First-principles data

rhombohedral AgInTe2 (space group No. 160) by PET-OMAD-S (machine-learned potential) → Voigt–Reuss–Hill shear modulus 10.32 GPa, Hill-averaged Young's modulus 28.49 GPa, energy relative to the I-42d phase 47.77 meV per atom, Poisson's ratio (Voigt–Reuss–Hill average) 0.381, longitudinal wave velocity of the polycrystalline aggregate 2.998 km/s, transverse acoustic velocity vT in polycrystalline form 1.316 km/s; vs observed: AgInTe2 (I-42d): longitudinal speed of sound 3.125 km/s (polycrystal, 295 K, ultrasonic pulse-echo), transverse speed of sound 1.504 km/s (polycrystal, 295 K, ultrasonic pulse-echo)
B6Ge (space group R-3m) by r²SCAN → volume per atom 9.5 Å3/atom
trigonal Cd3HgSTe3 (space group No. 156) by LC-ωPBE → calculated lowest direct bandgap 5.058 eV
trigonal Pd2Sn3 (space group No. 164), cell parameters taken from Pd2Ga3 by r²SCAN → mean nearest-neighbour distance 2.537 Å, Sn-site bond distance averaged over the first neighbor shell 2.767 Å
tetragonal O3Re (space group No. 123) by GGA-PBEsol → electron-phonon coupling strength λ 0.200, electronic MFP λe (T = 300 K) 26.46 nm
monoclinic Ge2STe3 (space group No. 8) by HSE06+D3(BJ) → volume per atom 30.6 Å3/atom
rhombohedral AlLiO6Sn2 (space group No. 146) by N12 → calculated band-gap energy 2.68 eV
rhombohedral Au2Mo3V3 (space group No. 155) by r2SCAN-L (remark: doubtful) → N(E) within ~0.2 eV of EF 1.031 states/eV per atom
trigonal N2OTi6 (space group No. 162) by rMS-RPBEl → N(E) within ~0.2 eV of EF 0.761 states/eV per atom
trigonal CuS2Sc (space group No. 156) by SOGGA (remark: doubtful: it includes the strain energy of another functional's geometry) → formation energy per atom -1.31 eV/atom
rhombohedral Hf2Mo2V (space group No. 166), uniaxial [11-20] strain of +3.6%, laterally clamped by r²SCAN → mean nearest-neighbour distance 2.699 Å, shortest V–neighbor distance in the first coordination shell 2.855 Å, longest V–X distance (X = first-shell neighbor) 3.238 Å
tetragonal H2Sr2Te (space group No. 139) by r2SCAN-L → formation energy per atom -1.17 eV/atom
tetragonal AlInLa2 (space group No. 123) by r²SCAN (remark: without LO-TO splitting) → highest optical phonon frequency at Γ 197 cm⁻¹
chalcopyrite AgAlS2 (space group I-42d) by N12 → formation energy per atom -0.66 eV/atom
tetragonal As2Si2TaV (space group No. 99) by vdW-DF3-opt1 → formation energy per atom -0.48 eV/atom
Al4SiC4 (space group P63mc), +3% uniaxial strain along [1-100], other dimensions held by PET-OMat-S+D3(BJ) (machine-learned potential) → elastic strain energy 10.59 meV per atom, uniaxial stress σ (positive in tension) 9.896 GPa
Sc3TiN4 (space group Cmmm) by HSE06 → N(E) within ~0.2 eV of EF 0.143 states/eV per atom, Voigt–Reuss–Hill shear modulus 188.4 GPa, Hill-averaged Young's modulus 447.9 GPa, Poisson's ratio (Voigt–Reuss–Hill average) 0.189, longitudinal wave velocity of the polycrystalline aggregate 10.29 km/s, transverse acoustic velocity vT in polycrystalline form 6.371 km/s
rhombohedral F8Na6Sr (space group No. 148), cell parameters taken from SrAg6F8 by HSE06 → calculated band-gap energy 7.35 eV
HfNiCuIn (space group F-43m), -2% biaxial strain in the (001) plane by GGA-PBEsol (remark: without LO-TO splitting) → highest optical phonon frequency at Γ 191 cm⁻¹
MgZnS2 (space group R-3m) by SevenNet-0 (machine-learned potential) → volume per atom 23.8 Å3/atom
Sr4Au4In3Ag (space group P1) by GGA-PBEsol → N(E) within ~0.4 eV of EF 0.517 states/eV per atom, Voigt–Reuss–Hill shear modulus 15.26 GPa, Hill-averaged Young's modulus 41.82 GPa, highest Gamma-point phonon wavenumber of the calculated cell 145.8 cm⁻¹, energy relative to the composition-weighted average of SrAuAg and SrAuIn in their C2/m forms 8.195 meV per atom, Poisson's ratio (Voigt–Reuss–Hill average) 0.370
tetragonal Ni4OSe3 (space group No. 121) by HSE06 → volume per atom 16.0 Å3/atom
hexagonal CaH6LuNa (space group No. 174), pressurized to 2.5 GPa by GGA-PBEsol (remark: without LO-TO splitting) → highest optical phonon frequency at Γ 1261 cm⁻¹
monoclinic AlGeO8Y3 (space group No. 8) by MACE-MPA-0+D3(BJ) (machine-learned potential) → volume per atom 13.1 Å3/atom
tetragonal SbSrTi (space group No. 139), biaxially strained by +1% in the (110) plane, cell otherwise fixed by HSE06 → lowest ω_opt(Γ) (< 0 if imaginary) 80.39 cm⁻¹
rhombohedral CInZr2 (space group No. 166) by MACE-MPA-0 (machine-learned potential) → formation energy per atom -0.73 eV/atom
tetragonal Al2CaSe4 (space group No. 121) by PET-OMAD-S (machine-learned potential) → lowest ω_opt(Γ) (< 0 if imaginary) 32.59 cm⁻¹
fluorite CdF2, ε_[111] = -2.25%, uniaxial by G0W0+BSE → binding energy of the lowest Q = 0 exciton 0.703 eV, refractive index at λ = 589 nm from the Bethe–Salpeter equation 1.627; vs observed: unstrained CdF2 (C1 (fluorite), Fm-3m): refractive index 1.56 (at 589 nm)
LiLa2AuO2Te2 (space group P-4m2) by GGA-PBEsol → formation energy per atom -2.10 eV/atom
tetragonal BaCa2MgO (space group No. 123) by WC → formation energy per atom -1.22 eV/atom
F (space group I4/m) by HSE06+D3(BJ) → calculated lowest direct bandgap 6.976 eV
orthorhombic CsGaHg2Se4 (space group No. 23) by r²SCAN → formation energy per atom -0.71 eV/atom